Crystal, Space group, Case, experimental value, Method, Remark, Result
monoclinic TaWMo2N2, P21/m, -3% uniaxial strain along [100], -, PBEsol, -, DOS within ~0.4 eV of E_F 0.325 states/eV per atom; uniaxial normal stress (compression negative) -12.78 GPa
cristobalite-type BPO4, -, -, -, r²SCAN, without LO-TO splitting, maximum zone-center phonon frequency (no LO-TO splitting) 1129 cm⁻¹
orthorhombic FeCoB2, Amm2, +4.5% shear strain between [001] and [100], -, PBE, -, average nearest-neighbour interatomic distance 1.955 angstrom; smallest first-neighbour distance of boron 1.812 angstrom; maximum first-shell bond length around boron 1.861 angstrom
rhombohedral ZrRuN2, R-3m, +1.5% uniaxial strain along [11-20], -, SevenNet-0+D3(BJ) (machine-learned potential), -, volume 10.6 Å3/atom
WCo3PtFe3, P-4m2, -, -, PBEsol, -, net magnetic moment μ 1.14 μ_B/atom
monoclinic Al2GeSiO7, Cm, -, -, PBE, doubtful: it includes the strain energy of another functional's geometry, ΔE_f -2.54 eV atom⁻¹
orthorhombic HfTiSi2, Cmmm, -, -, PBEsol, -, DOS within ~0.2 eV of E_F 0.476 states/eV per atom
InGaSc2N4, P-42m, -, -, r²SCAN, -, volume 14.0 Å3/atom
hexagonal WMo2N3, P-6m2, -, -, PET-OMat-S (machine-learned potential), -, ΔE_f -0.35 eV atom⁻¹
tetragonal Mg2TiO4, -, -1.5% biaxial strain in the (001) plane, -, LDA, -, volume 10.3 Å3/atom
trigonal K2Ni2Sn2O7, P-31m, -, -, PBE+U, -, volume 14.0 Å3/atom
rock-salt ErSb, Fm-3m, -, a = 6.106 Å (NaCl type), PBE, -, lattice parameter a 6.244 angstrom; crystallographic density D_x 7.884 g/cc; average nearest-neighbour interatomic distance 3.122 angstrom; smallest first-neighbour distance of antimony 3.122 angstrom; maximum first-shell bond length around antimony 3.122 angstrom
trigonal MnCdTe2, P-3m1, -, -, PBE, doubtful, ΔE_f -0.13 eV atom⁻¹
hexagonal NaAuTe, P63/mmc, -, "a = 4.567, c = 8.483 Å (diffraction)", PBEsol, -, crystallographic density D_x 7.383 g/cc; average nearest-neighbour interatomic distance 2.916 angstrom; lattice parameter a 4.629 angstrom; unit cell dimension c 8.425 angstrom; avg. NN distance at the Na site (6 neighbors) 3.403 angstrom
monoclinic MnI2, C2/m, -, "MnI2 (P-3m1): band gap = 4.4 eV (film, 1 layer, scanning tunnelling microscopy and spectroscopy)", rVV10, -, theoretical E_gap 1.20 eV
tetragonal MnCoAs, P4/nmm, +2% biaxial strain in the (001) plane, -, MACE-MPA-0 (machine-learned potential), -, strain energy 5.649 meV per atom; mean in-plane stress (negative in compression) 3.183 GPa
orthorhombic Sn3GeSi2N8, Imm2, "-2.4% biaxial strain in the (010) plane, other dimensions held", -, PBEsol, -, average nearest-neighbour interatomic distance 1.916 angstrom; smallest first-neighbour distance of silicon 1.835 angstrom; maximum first-shell bond length around silicon 2.007 angstrom
monoclinic Cd4Hg2SeSTe4, C2, -, -, PBEsol, -, volume 31.8 Å3/atom
zinc-blende GaP, F-43m, -, smallest direct gap = 2.9 eV (0 K), PBE, -, theoretical direct band gap 1.579 eV
BiBr, C2/m, -, -, r2SCAN+D3(BJ), -, m_e* 0.22 m₀
rhombohedral SiGe, R-3m, +1% uniaxial strain along [11-20], -, PBEsol, -, lowest zone-center optical phonon frequency (negative if imaginary) 71.95 cm⁻¹
hexagonal Mo3CrN4, P-6m2, -1.6% biaxial strain in the (0001) plane, -, PBE, -, DOS within ~0.2 eV of E_F 0.527 states/eV per atom; strain energy 11.24 meV per atom; mean in-plane stress (negative in compression) -11.94 GPa
tetragonal InGaSe2, P4/mmm, "+4.5% biaxial strain in the (001) plane, other dimensions held", -, PET-OMAD-S (machine-learned potential), without LO-TO splitting, maximum zone-center phonon frequency (no LO-TO splitting) 152 cm⁻¹
Ta2NbP3, Amm2, -, -, SevenNet-0 (machine-learned potential), -, lowest zone-center optical phonon frequency (negative if imaginary) 70.14 cm⁻¹
rhombohedral MgNiFe4O8, R3m, -, "MgNiFe4O8 (alloy, Fd-3m): saturation moment per atom = 0.2132 μB (nanostructure, 5 K, SQUID saturation magnetization)", LDA+U, -, net magnetic moment μ 1.57 μ_B/atom
orthorhombic Ti2W3, Fmmm, -2.25% biaxial strain in the (010) plane, -, r²SCAN, -, volume 15.6 Å3/atom
cubic Ba2FeTaO6, Fm-3m, -, -, PBE, -, ΔE_f -2.56 eV atom⁻¹
δ-Ni2Al3, -, -, -, PBE, without LO-TO splitting, maximum zone-center phonon frequency (no LO-TO splitting) 367 cm⁻¹
hexagonal BiTeCl, P63mc, +1% biaxial strain in the (0001) plane, "BiTeCl (hexagonal layered low-pressure phase, P63mc): a = 4.245, c = 12.399 Å (single crystal, single-crystal XRD)", PBE+D3(BJ), -, lattice parameter a 4.287 angstrom; unit cell dimension c 12.31 angstrom; crystallographic density D_x 6.306 g/cc; average nearest-neighbour interatomic distance 2.996 angstrom; smallest first-neighbour distance of bismuth 2.981 angstrom; maximum first-shell bond length around bismuth 3.027 angstrom
hexagonal TaN, P63mc, -, TaN (hexagonal): formation enthalpy = -251 kJ/mol (298 K), PBEsol, -, ΔE_f -0.88 eV atom⁻¹
rhombohedral CsBiF4, R-3m, -, -, HSE06@PBE, -, theoretical E_gap 6.10 eV
rhombohedral Li2TaSbO6, R3, -, -, LDA, -, ΔE_f -2.56 eV atom⁻¹